Calculated properties

r²SCAN+rVV10 run on Bi2 In5 Te1 [I4/mcm] finished: magnetic moment = 0.00 μB per atom
r²SCAN+rVV10 run on C3 O3 Rb1 [C2/m] finished: computed band gap = 1.04 eV
HSE06 run on Ag5GeO4 [P21/c] finished: V/N = 14.9 Å3/atom [measured: volume 14.56 Å³/atom (diffraction)]
r2SCAN run on Cu4 In2 Sr1 [I4/mcm] finished: magnetic moment = 0.00 μB per atom